Within GGA-PBEsol, Pb_Ga in α-HGaO2 (No. 62) (doped with 25% lead) is found to have a calculated max. energy gap near EF of 1.837 eV and a calculated energy gap between occupied and unoccupied states of 0.000 eV. Measurements on HGaO2 (Pnma) find a band gap of 5.27 eV (film). W4S5Se3 (No. 8) was studied in r²SCAN, where its calculated max. energy gap near EF equals 1.072 eV and its calculated energy gap between occupied and unoccupied states equals 1.072 eV. Al3NPAs (No. 44) was studied in PBE0@PBE, where its calculated max. energy gap near EF equals 1.833 eV and its calculated energy gap between occupied and unoccupied states equals 1.833 eV. Within GGA-PBEsol, Ti3ZrO8 (No. 21) is found to have a calculated max. energy gap near EF of 2.239 eV and a calculated energy gap between occupied and unoccupied states of 2.239 eV. Within GGA-PBE, I_Te in Cd3SSeTe (No. 156) (sublattice concentration 1/4) is found to have a calculated max. energy gap near EF of 0.347 eV and a calculated energy gap between occupied and unoccupied states of 0.000 eV. A neutral La vacancy (8-fold site) in La2Cl3I3 (Amm2) (24-atom cell) was studied in vdW-DF2, where its calculated max. energy gap near EF equals 0.998 eV and its calculated energy gap between occupied and unoccupied states equals 0.000 eV. V_Bi^{0} in BiSnSbSe4 (No. 160) (cell size N_atoms = 28) was studied in LDA, where its calculated max. energy gap near EF equals 0.265 eV and its calculated energy gap between occupied and unoccupied states equals 0.000 eV. Within HSE06, AuLiS (No. 70) is found to have a calculated max. energy gap near EF of 2.267 eV and a calculated energy gap between occupied and unoccupied states of 2.267 eV. Within PBE0@PBE, W4Se7Te (No. 8) is found to have a calculated max. energy gap near EF of 1.903 eV and a calculated energy gap between occupied and unoccupied states of 1.903 eV. Within GGA-PBEsol, Ti_i^{0} in TiBaO3 (No. 20) (cell size N_atoms = 30) (remark: doubtful: the moment doesn't fit the electron count, so bands are partly filled on this k-mesh) is found to have a calculated max. energy gap near EF of 2.008 eV and a calculated energy gap between occupied and unoccupied states of 0.000 eV. As measured, undoped TiBaO3 (P4mm) has a band gap of 3.2 eV. Within GGA-PBE, GeSi5 (No. 12) is found to have a calculated max. energy gap near EF of 0.328 eV and a calculated energy gap between occupied and unoccupied states of 0.328 eV. P_Si (site 5 of 8) in GeSi2 (No. 8) (doped with 3.12% phosphorus) was studied in GGA-PBE, where its calculated max. energy gap near EF equals 0.437 eV and its calculated energy gap between occupied and unoccupied states equals 0.000 eV. Within HSEsol, OsAl2 (I4/mmm) (under -1.6% of biaxial strain in the (001) plane) is found to have a calculated max. energy gap near EF of 0.993 eV and a calculated energy gap between occupied and unoccupied states of 0.993 eV. Within GGA-PBE, V_F^{0} in fluorite CaF2 (cell size N_atoms = 48) is found to have a calculated max. energy gap near EF of 6.043 eV and a calculated energy gap between occupied and unoccupied states of 0.000 eV. In experiments on undoped CaF2 (Fm-3m), the band gap is 12.0 eV. Within PBEsol+D3, As_S in Zn2SSe (No. 156) (+1% biaxial strain in the (0001) plane, 1/9 doping) is found to have a calculated max. energy gap near EF of 1.428 eV and a calculated energy gap between occupied and unoccupied states of 0.000 eV. A neutral Mg vacancy (site 1 of 2) in Mg2GeSiN4 (Pc) (32-atom cell) was studied in LDA, where its calculated max. energy gap near EF equals 2.908 eV and its calculated energy gap between occupied and unoccupied states equals 0.000 eV. Sb substituting for Si in Ge3Si3N8 (P-6) (1 in 6) was studied in GGA-PBEsol, where its calculated max. energy gap near EF equals 1.511 eV and its calculated energy gap between occupied and unoccupied states equals 0.000 eV. V_Se^{0} in Hf3S5Se (No. 156) (cell size N_atoms = 36) was studied in r²SCAN+D3(BJ) (remark: doubtful: the moment doesn't fit the electron count, so bands are partly filled on this k-mesh), where its calculated max. energy gap near EF equals 0.549 eV and its calculated energy gap between occupied and unoccupied states equals 0.000 eV. As measured, undoped Hf3S5Se (alloy, P-3m1) has a band gap of 1.73 eV (300 K, optical absorption edge). W_Nb in NbYO4 (No. 13) (sublattice concentration 1/4) was studied in optB88-vdW, where its calculated max. energy gap near EF equals 2.947 eV and its calculated energy gap between occupied and unoccupied states equals 0.101 eV. In experiments on undoped NbYO4 (monoclinic fergusonite, C2/c), the band gap is 4.56 eV (powder, 300 K, diffuse reflectance). Within GGA-PBEsol, InScN2 (No. 123) is found to have a calculated max. energy gap near EF of 0.580 eV and a calculated energy gap between occupied and unoccupied states of 0.580 eV. Ge3BrI5 (P3m1) was studied in HSEsol, where its calculated max. energy gap near EF equals 2.266 eV and its calculated energy gap between occupied and unoccupied states equals 2.266 eV. Within LAK, zinc-blende ZnO is found to have a calculated max. energy gap near EF of 1.301 eV and a calculated energy gap between occupied and unoccupied states of 1.301 eV. Experiment gives it a band gap of 3.27 eV (zinc blende). Br_Cl in matlockite-type SrFCl (No. 129) (sublattice concentration 1/8) was studied in TPSS, where its calculated max. energy gap near EF equals 6.004 eV and its calculated energy gap between occupied and unoccupied states equals 6.004 eV. Within GGA-PBEsol, Na_Li in LiC (No. 71) (sublattice concentration 1/16) is found to have a calculated max. energy gap near EF of 3.323 eV and a calculated energy gap between occupied and unoccupied states of 3.323 eV.